First-principles data

- potassium lanthanum tin oxide KLaSn2O6 (space group C2/m): TM theoretical energy band gap 2.61 eV
- Hf3VC4 (space group Pmmm): hybrid DFT (HSE06) theoretical energy band gap 0.00 eV
- lithium silver chloride Li3AgCl4 (space group R3m), (0001)-plane biaxial strain: -1%: evGW@r2SCAN theoretical energy band gap 5.98 eV
- CsRbS (space group R-3m): DFT-PBEsol theoretical energy band gap 2.02 eV
- MgC2 (space group P42/mnm), +1% biaxial strain in the (001) plane, other dimensions held: M06-2X theoretical energy band gap 6.60 eV
- RuCuBi2O6 (space group R3): hybrid DFT (HSE06) (remark: not the ground state; doubtful) theoretical energy band gap 1.04 eV
- Ga2NSb (space group Pmc2_1): r2SCAN+SOC theoretical energy band gap 0.00 eV
- manganese bismuth selenide Mn2BiSe (space group C2/m): HSEsol theoretical energy band gap 0.00 eV
- Sn3Se2Te (space group P21/m), on the lattice of Pb3Se2Te: GW (G₀W₀@r2SCAN) theoretical energy band gap 0.53 eV
- NbRuIrMo (space group Pmmm): SCAN theoretical energy band gap 0.00 eV
- In2B3N5 (space group I-4m2): r2SCAN+D4 theoretical energy band gap 0.93 eV
- Al4PAs3 (space group R3m), +2% biaxial strain in the (0001) plane: DFT-PBEsol theoretical energy band gap 1.23 eV
- RbIO3 (space group R3m), on the lattice of CsIO3: GW (G₀W₀@PBE) theoretical energy band gap 5.30 eV [expt.: unstrained RbIO3 (R3m): band gap = 4.0 eV (powder)]
- platinum silver boride Pt2AgB (space group Cmmm): hybrid DFT (HSE06) theoretical energy band gap 0.00 eV
- tin silicide SnSi7 (space group P3m1), -2.4% uniaxial strain parallel to [1-100]: AM05 theoretical energy band gap 0.00 eV
- barium magnesium oxide BaMg2O3 (space group P-3m1): hybrid DFT (HSE06) theoretical energy band gap 2.56 eV